Computed values

Q: What does PBEsol give for Cd2ZnSe2Te (P3m1)?
A: The single-crystal elastic constant C13 is 34.78 GPa, the single-crystal elastic constant C33 is 87.56 GPa, the single-crystal elastic constant C44 is 15.31 GPa, the median photon energy of the optical transitions is 4.346 eV, the Poisson's ratio νH in the Hill approximation is 0.344 and the longitudinal sound velocity vl (polycrystalline) is 3.659 km s⁻¹.

Q: What does MACE-MPA-0 (machine-learned potential) give for Au3VO4 (I-42m) (remark: without LO-TO splitting)?
A: The ω_max(Γ) is 760 cm⁻¹.

Q: What does r2SCAN give for cubic CaSiO3 perovskite (Pm-3m)?
A: The calculated band gap is 4.89 eV.

Task: estimate the SOGGA result for PdNiSn4 (P4/mmm) (+2.25% uniaxial strain along [001], other dimensions held).
Answer: DOS within ~0.2 eV of EF 0.412 states/eV per atom, ΔE vs. the undeformed cell 4.719 meV atom⁻¹ and applied uniaxial stress (σ > 0 for tension) 3.200 GPa

Task: estimate the PET-OMAD-S (machine-learned potential) result for HgAg2SiSeTe3 (P1).
Answer: cell volume per atom 29.0 Å³ per atom

Task: estimate the r2SCAN result for Nb2AlN (P63/mmc) (+1.2% biaxial strain in the (10-10) plane).
Answer: calculated band gap 0.00 eV

Q: What does r2SCAN give for SbGaH6 (Fm-3m)?
A: The crystallographic density Dx is 3.155 g cm⁻³, the mean nearest-neighbour (NN) spacing is 1.801 Å, the a is 7.464 Å and the mean first-shell distance at the H site is 1.780 Å.

Q: What does HSE12s give for La4PTe3 (R-3m)?
A: The calculated band gap is 0.00 eV.

Q: What does r2SCAN give for Hg2GeTe4 (I-4) (-3% biaxial strain parallel to (100))?
A: The cell volume per atom is 32.6 Å³ per atom.

Task: estimate the PET-OMat-S (machine-learned potential) result for Ag4CdAs2 (R-3m) (remark: without LO-TO splitting).
Answer: ω_max(Γ) 149 cm⁻¹

Task: estimate the TM result for CuPdCo4 (P-6) (uniaxially strained by +1.6% along [11-20]).
Answer: DOS within ~0.2 eV of EF 0.845 states/eV per atom, degree of spin polarisation around EF -66.75 % and largest on-site spin moment 1.823 Bohr magnetons

Task: estimate the r2SCAN result for CrCaF6 (R-3m).
Answer: cell volume per atom 11.6 Å³ per atom
In the lab, CrCaF6 (R-3) shows a volume of 14.54 Å³/atom (diffraction).